Computed values

| Formula | Symmetry | Case | Functional | Volume [Å3/atom] | expt. |
|---|---|---|---|---|---|
| calcium scandium silicide (CaScSi) | P4/nmm, #129 | - | PBEsol | 24.1 | - |
| GeSi13 | R3m | -1% biaxial strain in the (0001) plane | PET-OMAD-S (machine-learned potential) | 19.9 | - |
| GeSi3 | Cm, #8 | +2% axial strain in the [001] direction | GFN1-xTB (tight binding) | 24.5 | - |
| cubic perovskite SrNbO3 | - | (001) plane strained biaxially by -0.5% | PBE | 13.3 | unstrained SrNbO3 (Pnma): volume 13.07 Å³/atom (diffraction) |
| SrAl2HfO6 | P4/mmm | - | r2SCAN+rVV10 | 9.9 | - |
| CaPbTi2O6 | P4/mmm | - | PBE | 12.1 | - |
| aluminum gallium arsenide (Al2GaAs3) | Imm2, #44 | - | GFN1-xTB (tight binding) | 22.4 | - |
| Li4Mg2SiGeO8 | Pm, #6 | - | MACE-MPA-0 (machine-learned potential) | 11.0 | - |
| barium calcium iron oxide (BaCaFe4O7) | Cc, #9 | - | PBE+U | 14.5 | - |
| AlB3N4 | Imm2, #44 | 4 GPa | GFN1-xTB (tight binding) | 9.6 | - |
| magnesium zinc oxide (MgZnO2) | C2/m, #12 | - | PBEsol | 9.5 | - |
| Ag | Fm-3m | - | LDA | 16.0 | volume 17.06 Å³/atom (diffraction) |
| Nb-Pt-Ag-Al compound Nb12Pt2AgAl | P2/m, #10 | - | MACE-MPA-0 (machine-learned potential) | 17.7 | - |
| Al3PAs2 | P3m1, #156 | (0001) plane strained biaxially by -0.5% | PBEsol | 21.9 | - |
| GeBi2Sb2Te7 | P3m1 | - | rev-vdW-DF2 | 32.5 | - |
| Janus SnSSe | P3m1 | - | SevenNet-0+D3(BJ) (machine-learned potential) | 23.2 | - |